Calculated properties

Task: estimate the r2SCAN+rVV10 result for YNiRh$_{2}$Si$_{2}$ (space group Imma, #74).
Answer: volume per atom 14.9 Å³/atom

Q: What does HSE06 give for LiScTe2 (space group P-3m1)?
A: The theoretical direct gap E$_{g}$^dir is 2.07 eV.

Task: estimate the HSE06 result for Na$_{7}$Lu$_{3}$Ti$_{2}$O$_{12}$ (space group P2, #3).
Answer: theoretical band gap 4.91 eV

Experiment gives BiCuSCl2 (Cmcm) a band gap of 1.44 eV (polycrystal, optical transmission).
Task: estimate the HSE06 result for BiCuSCl2 (space group Cmcm).
Answer: theoretical band gap 1.70 eV

Task: estimate the r2SCAN+rVV10 result for LiInSnTe$_{4}$ (space group I-4, #82).
Answer: volume per atom 34.1 Å³/atom

Q: What does HSE06 give for K2Na2SrP2 (space group R-3m)?
A: The theoretical direct gap E$_{g}$^dir is 1.60 eV.

Task: estimate the HSE06 result for SbPI$_{6}$ (space group R3, #146).
Answer: theoretical direct gap E$_{g}$^dir 2.80 eV

Q: What does r2SCAN give for InGa8Sn (space group P2/m)?
A: The net magnetic moment μ is 0.00 μB/atom.